r²SCAN+rVV10 gives Cl2 Cu3 I1 (I-4m2) a net magnetization of 0.00 μ_B/atom. r²SCAN gives Br4 Er1 K1 (P2/c) (remark: 4f moments left out) a net magnetization of 0.00 μ_B/atom. GGA-PBE predicts that Al1 Hg2 K1 Te4 (I-42d) has a density of 4.95 g/cm³, an energy relative to competing phases of 35 meV per atom and an E<sub>coh</sub> of 2.24 eV/atom. r²SCAN predicts that RhBi3 (Pnma) has a volume per atom of 27.7 Å^3/atom. r²SCAN gives Cs2 H6 Pb1 Ru1 (Fm-3m) a density of 6.18 g/cm³ and an E<sub>coh</sub> of 2.44 eV/atom. r²SCANh gives Ga1 La1 O6 Y2 (Cmc2<sub>1</sub>) a calculated smallest direct gap of 5.52 eV and a density of 5.72 g/cm³. HSE gives I2 N2 Nb1 Y1 (C2/m) a calculated band gap of 2.71 eV. r²SCAN predicts that As3 B6 Ni20 (Fm-3m) has a ΔE<sub>f</sub> of -0.21 eV/atom. r²SCAN gives Ca2ScOsO6 (P21/c) a density of 5.73 g/cm³, an energy relative to competing phases of -36 meV per atom and an E<sub>coh</sub> of 6.12 eV/atom. evGW0 from PBE gives F3 Rb1 Sn1 (P2<sub>1</sub>/m) a minimum direct band gap (evGW0) of 6.45 eV. r²SCAN predicts that Cs2 Ir1 Li4 O6 (P-3m1) has a density of 5.62 g/cm³, an energy relative to competing phases of 104 meV per atom and an E<sub>coh</sub> of 3.97 eV/atom. r²SCAN predicts that perovskite NaMoO<sub>3</sub> has a density of 4.80 g/cm³, an energy relative to competing phases of 12 meV per atom, an E<sub>coh</sub> of 5.23 eV/atom and an electronic DOS g(E<sub>F</sub>) of 0.21 per eV per atom. Experiment gives CuAlS2 (I-42d) a band gap of 3.5 eV (chalcopyrite, direct). DD-r²SCANH with spin-orbit coupling gives chalcopyrite CuAlS2 (I-42d) a calculated band gap of 3.44 eV. optB86b-vdW gives Cl1 H2 I3 P2 (P1) a density of 3.81 g/cm³ and an energy relative to competing phases of 34 meV per atom. r²SCANh predicts that H4 Mg2 Pd1 (I-42m) has a ΔE<sub>f</sub> of -0.31 eV/atom. In experiments on SiP2 (Pa-3), the volume is 15.28 Å³/atom (diffraction). r²SCAN gives SiP2 (P-42m) a volume per atom of 18.4 Å^3/atom. HSE gives Bi4 Cu3 La3 (I-43d) a ΔE<sub>f</sub> of -0.83 eV/atom. r²SCAN predicts that Cs1 Mn1 S2 (P-1) has a ΔE<sub>f</sub> of -1.16 eV/atom. r²SCAN predicts that Ni2 O6 Sb1 Sc1 (R3) has a G of 90 GPa and a modulus of elasticity of 234 GPa. r²SCAN predicts that VW2ReB4 (Pmm2) has a ΔE<sub>f</sub> of -0.47 eV/atom. HSE predicts that TcO(SO4) (C2/c) has a calculated smallest direct gap of 2.11 eV and a density of 4.04 g/cm³. r²SCAN+rVV10 predicts that Cs2 I6 Li1 Sc1 (R-3m) has a ΔE<sub>f</sub> of -1.60 eV/atom. GW (G0W0@HSE06) gives Br1 Cs2 F5 Pb1 (Cm) a calculated band gap of 6.21 eV. r²SCAN predicts that As1 Hg1 Pt5 (P4/mmm) has a density of 17.93 g/cm³, an energy relative to competing phases of 23 meV per atom, an E<sub>coh</sub> of 4.67 eV/atom and an electronic DOS g(E<sub>F</sub>) of 0.39 per eV per atom.